Task: estimate the r²SCAN+rVV10 result for Ba2ThBe2As4 (C2/m).
Answer: mh* (4° from c) 0.32 m0, hole effective mass along [010] 0.50 m0 and hole effective mass at 4 degrees from the direction perpendicular to the bc plane 1.5 m0

Task: estimate the r²SCAN+U+rVV10 result for Cs3TiBr6 (C2/c).
Answer: minimum Ti–Br interatomic distance 2.61 Å and minimum Cs–Br interatomic distance 3.57 Å

Q: What does DFT (r2SCAN) give for VMn2Co (P4/mmm)?
A: The orbital-resolved DOS at EF for V 3d (eV⁻¹ per V atom) is 0.75, the orbital-resolved DOS at EF for Mn 3d (eV⁻¹ per Mn atom) is 0.21 and the orbital-resolved DOS at EF for Co 3d (eV⁻¹ per Co atom) is 0.52.

Task: estimate the DFT (r2SCAN) result for Nb2Cr4Al3C3 (C2/c).
Answer: C 2p electron count per atom (filled states) 3.2 and mean energy of the filled carbon 2p states measured from the Fermi level -4.86 eV

Q: What does r²SCAN+rVV10 give for CuTa2F12 (P-1)?
A: The copper site moment is 0.80 Bohr magnetons.

Task: estimate the r²SCAN+rVV10 result for CdSn5Br12 (C2/m).
Answer: E_above_hull 48 meV atom⁻¹, cohesive energy 2.85 eV/atom, crystal density 4.66 g/cm^3 and heat of formation with spin-orbit effects included -0.810 eV/atom

Task: estimate the r²SCAN+U+rVV10 result for RbMn2Cl5 (Cmcm).
Answer: formation energy per atom -1.78 eV/atom

Measurements on Os2Si3 (Pbcn) find a volume of 13.74 Å³/atom (diffraction).
Q: What does DFT (r2SCAN) give for Os2Si3 (Pbcn)?
A: The average volume per atom is 14.0 Å³/atom.

Task: estimate the r²SCAN+rVV10 result for La3ScTe6 (Pnnm).
Answer: average La Bader charge 1.72 e, average Sc Bader charge 1.70 e and average Te Bader charge -1.14 e

Q: What does r²SCAN+U give for BaZnTiF7 (P2_1/c)?
A: The magnitude of the Zn quadrupole coupling constant is 8.93 MHz, the Zn NQR frequency ν_NQR (highest line) is 2.61 MHz, the principal component of the electric field gradient at the titanium site is 6.24 ×10²¹ V/m², the EFG asymmetry (Ti) is 0.03, the magnitude of the Ti quadrupole coupling constant is 37.3 MHz and the Ti NQR frequency ν_NQR (highest line) is 7.99 MHz.

Q: What does DFT (r2SCAN) give for Cs4EuMg3F12 (R-3m)?
A: The magnetic moment is 0.35 Bohr magnetons per atom.

Q: What does DFT (r2SCAN) give for NbAl12 (Im-3)?
A: The CIELAB lightness is 87, the a* value is 1, the CIE b* is -1 and the chroma C* is 1.

Q: What does DFT (r2SCAN) give for Ra3CdNb2O9 (P-3m1)?
A: The formation energy per atom is -2.90 eV/atom.

Task: estimate the r²SCAN shifted to the HSE06 gap result for CuAsO2 (C2).
Answer: threshold energy for direct absorption of 1 per micrometer 3.52 eV, theoretical offset of the absorption onset above the band gap 0.23 eV, threshold energy for direct absorption of 10 per micrometer 4.09 eV, absorption coefficient at 589 nm from direct transitions 0.00 per μm and ideal solar conversion efficiency of a 0.5 micron thick PV cell without phonon-assisted absorption 1.1 %

Q: What does DFT (r2SCAN) give for ErRhIn (P-62m)?
A: The formation energy per atom is -0.86 eV/atom.

Task: estimate the DFT (r2SCAN) result for Cs2KAl3F12 (R-3m).
Answer: E(VB) − E(VB−1) 0.00 eV

Task: estimate the DFT (r2SCAN) result for Mg2NbGa4 (I4/mmm).
Answer: real part of the dielectric constant at a wavelength of 633 nm 3.9 and ε″(633 nm) 15

Q: What does DFT (r2SCAN) give for ErRh2Si2 (I4/mmm)?
A: The minimum Rh–Si interatomic distance is 2.38 Å and the minimum Er–Si interatomic distance is 3.09 Å.

Q: What does DFT (r2SCAN) give for Pt2SbSe3 (P-3m1)?
A: The density of states at the Fermi level is 0.31 per eV per atom.

Task: estimate the DFT (r2SCAN) result for ZrTaNbIr (F-43m).
Answer: average atomic basin volume of zirconium from Bader analysis 13.1 Å³, average atomic basin volume of tantalum from Bader analysis 15.9 Å³, average atomic basin volume of niobium from Bader analysis 17.1 Å³ and average atomic basin volume of iridium from Bader analysis 23.8 Å³

Task: estimate the DFT (r2SCAN) result for Sc2MoGe2 (P4/mbm).
Answer: Ge 4p electron count per atom (filled states) 3.1 and mean energy of the filled germanium 4p states measured from the Fermi level -2.88 eV

Task: estimate the DFT (r2SCAN) result for Ca2PdZn4Si3 (P-4m2).
Answer: product of resistivity and electron mean free path along the least favourable axis 39.9 ×10⁻¹⁶ Ω m²

Q: What does r²SCAN+U give for MnHP2O7 (P2_1/c)?
A: The mh* (3° from c) is 20 m0 and the hole effective mass along [010] is 44 m0.

Task: estimate the DFT (r2SCAN) result for Mg4Pt2InSi (P-6m2).
Answer: principal component of the electric field gradient at the indium site 30.5 ×10²¹ V/m², EFG asymmetry (In) 0.00, magnitude of the In quadrupole coupling constant 569 MHz, In NQR frequency ν_NQR (highest line) 94.9 MHz, principal component of the electric field gradient at the silicon site 4.11 ×10²¹ V/m² and EFG asymmetry (Si) 0.00

Q: What does DFT (r2SCAN) give for Ti4Bi3 (I-43d)?
A: The magnetic moment is 0.00 Bohr magnetons per atom.

Task: estimate the DFT (r2SCAN) result for InAl5 (C2/m).
Answer: small-sphere absorption in water over the 400–700 nm range 2.3 μm²/μm³ and small-sphere absorption in water over the 700–1350 nm range 0.74 μm²/μm³

Task: estimate the DFT (r2SCAN) result for La2PtAl3 (R-3m).
Answer: minimum Pt–Al interatomic distance 2.81 Å and minimum La–Al interatomic distance 3.29 Å

Task: estimate the hybrid DFT (HSE06) result for K2ThI4Br2 (C2/m).
Answer: theoretical energy gap 4.00 eV

Task: estimate the r²SCAN+rVV10 result for Ba4OI6 (P6_3mc).
Answer: K/μ 2.25, longitudinal sound velocity 2.84 km s⁻¹, speed of sound (transverse waves) 1.50 km s⁻¹, mean sound speed 1.68 km s⁻¹, Debye temperature 147 K and minimum lattice thermal conductivity 0.28 W/m-K

Task: estimate the DFT (r2SCAN) result for C12H32Se2Si4 (P-1).
Answer: r2SCAN Eg w/o SOC 3.76 eV

Task: estimate the r²SCAN + spin-orbit coupling result for MgReF6 (R-3).
Answer: spin contribution to the magnetization 0.33 T

Task: estimate the DFT (r2SCAN) result for Y2Cu3AgAl4 (P-4m2).
Answer: CIELAB lightness 74, a* value 15, CIE b* 5 and chroma C* 16